{"compound": "MnCoGe", "space_group": "P63/mmc", "system": "-1.5% uniaxial strain along [11-20]", "method": "HISS", "theoretical E_gap [eV]": 0.00}
{"compound": "ordered Al0.25Ga0.75N", "space_group": "Amm2", "expt.": "Al0.25Ga0.75N (alloy, P63mc): band gap 3.95 eV (film, 106 nm, 300 K, spectroscopic ellipsometry)", "method": "DFT (LDA)", "theoretical E_gap [eV]": 2.41}
{"compound": "Au3InBi", "space_group": "P3m1", "system": "+3% biaxial strain in the (0001) plane", "method": "HSEsol", "theoretical E_gap [eV]": 0.00}
{"compound": "α-trizinc diphosphide", "space_group": "P42/nmc", "system": "-3% biaxial strain in the (001) plane, other dimensions held", "expt.": "unstrained Zn3P2 (P42/nmc): band gap 1.5 eV (300 K, direct)", "method": "hybrid DFT (HSE06)", "theoretical E_gap [eV]": 1.09}
{"compound": "HfZr2Pd4As4", "space_group": "Pm", "system": "+2.25% uniaxial strain along [001]", "method": "hybrid DFT (HSE06)", "theoretical E_gap [eV]": 0.00}
{"compound": "Ni3CuAl2", "space_group": "P3m1", "method": "hybrid DFT (HSE06)", "theoretical E_gap [eV]": 0.00}
{"compound": "hafnium(IV) sulfide", "space_group": "R-3m", "expt.": "HfS2 (phase not stated): band gap 1.96 eV (single crystal, 298 K, indirect, E perpendicular to c, optical transmission)", "method": "hybrid DFT (HSE06)", "theoretical E_gap [eV]": 1.95}
{"compound": "Ba3Hf2O7", "space_group": "I4/mmm", "method": "hybrid DFT (HSE06)", "theoretical E_gap [eV]": 5.16}